First-principles data

* tetragonal RhCdH (P4/mmm): DFT (r2SCAN) density 9.84 g cm⁻³, cohesive energy of the solid 3.05 eV/atom, total density of states (TDOS) at EF 0.20 per eV per atom
* Cs2Se (P-3m1): rev-vdW-DF2 atomic volume 47 Å³ per atom
* rhombohedral PbMgF6 (R-3): r2SCAN+rVV10 incompressibility 33 GPa
* β-indium(I) chloride (Cmcm): DFT (PBE) atomic volume 34 Å³ per atom; vs measured: InCl (P213): volume 29.56 Å³/atom (diffraction)
* orthorhombic ZrNbAl (Pnma): DFT (r2SCAN) ΔHf -0.3 eV/atom
* orthorhombic InIr2PS3 (Ima2): DFT (r2SCAN) magnetic moment 0.0 μB per atom
* tetragonal Cs3SbF6 (I4): r2SCAN+rVV10 density 4.60 g cm⁻³, signed distance to the hull of all other phases (positive above) 85 meV atom⁻¹, cohesive energy of the solid 3.85 eV/atom
* monoclinic Tl2V2HBr5 (Cm): r2SCAN+U+rVV10 maximum on-site magnetic moment 1.95 μB, saturation magnetization 0.00 T, lowest energy among non-FM spin configurations, referenced to FM -134 meV per magnetic atom
* hexagonal La2NI (P63/mmc): r2SCAN+rVV10 magnetic moment 0.0 μB per atom
* IO2 (P21/c), scheme: MBD, parts: layers: HSE06+MBD (on r2SCAN+rVV10's structures) exfoliation energy from HSE06 with many-body dispersion 21.7 meV/Å^2
* monoclinic manganese metagermanate (P21/c): r2SCAN+U atomic volume 11 Å³ per atom; vs measured: MnGeO3 (Pbca): volume 12.07 Å³/atom (diffraction)
* orthorhombic Ti2TcO6 (Imm2): r2SCAN+U density 4.54 g cm⁻³, signed distance to the hull of all other phases (positive above) 61 meV atom⁻¹
* orthorhombic Ni5CdP3 (Cmcm): DFT (r2SCAN) atomic volume 13 Å³ per atom
* monoclinic LiNiFeO4 (C2/m): DFT (r2SCAN) maximum on-site magnetic moment 3.13 μB, saturation magnetization 0.52 T, lowest energy among non-FM spin configurations, referenced to FM -109 meV per magnetic atom
* monoclinic lithium metasilicate (C2/m): DFT (PBE) calculated energy band gap 6.5 eV
* tetragonal CsSn2Cl5 (I4/mcm): HSEsol atomic volume 30 Å³ per atom; vs measured: volume 30.91 Å³/atom (diffraction)
* monoclinic Ag3BiI6 (C2/m): r2SCAN+rVV10 ΔHf -0.4 eV/atom
* monoclinic RbAlC (C2/m): r2SCAN+rVV10 ΔHf 0.3 eV/atom
* trigonal AgCoCrS3 (P3m1): DFT (r2SCAN) maximum on-site magnetic moment 2.72 μB, saturation magnetization 0.00 T, lowest energy among non-FM spin configurations, referenced to FM -74 meV per magnetic atom
* cubic TiRh3H (Pm-3m): DFT (r2SCAN) density 10.22 g cm⁻³, cohesive energy of the solid 5.24 eV/atom, total density of states (TDOS) at EF 0.397 per eV per atom
* tetragonal Mn9O8Cl2 (P-4m2), element: Mn: PBEsol+U+V average Hubbard interaction ⟨U⟩ by the linear-response (LR) method 6.30 eV, linear-response inter-site V averaged over the ligands 0.85 eV, d-orbital contribution to the valence band maximum from PBEsol+U+V 15 %
* orthorhombic rubidium selenide (Pnma): r2SCAN+rVV10 atomic volume 38 Å³ per atom; vs measured: Rb2Se (Fm-3m): volume 42.97 Å³/atom (diffraction)
* monoclinic phosphorus tetroxide (C2/c): PBE+D3 ΔHf -1.8 eV/atom
* tetragonal U(BH4)4 (I422): r2SCAN+rVV10 density 3.43 g cm⁻³, signed distance to the hull of all other phases (positive above) 47 meV atom⁻¹, cohesive energy of the solid 3.40 eV/atom, total density of states (TDOS) at EF 0.40 per eV per atom; vs measured: U(BH4)4 (P41212): density 2.67 g/cm³
* tetragonal Cs2YCuSb2 (P-4m2): hybrid DFT (HSE06) calculated minimum direct band gap 1.66 eV
* quaternary Heusler MnCoNiSn (F-43m): DFT (r2SCAN) magnetic moment 1.5 μB per atom; vs measured: saturation moment per atom 1.2 μB (5 K, magnetisation isotherm to 50 kOe)
* hexagonal LaPt3Ag2 (P6/mmm): DFT (r2SCAN) ΔHf -0.6 eV/atom
* KLaGeS4 (P21): hybrid DFT (HSE06) calculated energy band gap 3.4 eV; vs measured: band gap 3.4 eV (monoclinic)
* cubic nickel monoaluminide (P213), compare: structure: RPBE against the same structure RPBE energy above the lower-energy polymorph in the attempt's report 23 meV atom⁻¹
* orthorhombic Ti3MnPt2Si3 (Amm2): DFT (r2SCAN) ΔHf -0.9 eV/atom
* tetragonal RaMgAcTaO6 (P42/mmc): DFT (r2SCAN) atomic volume 14 Å³ per atom
* monoclinic CuAlF6 (P21/c): DFT (PBE) density 3.61 g cm⁻³, signed distance to the hull of all other phases (positive above) 8 meV atom⁻¹, cohesive energy of the solid 4.15 eV/atom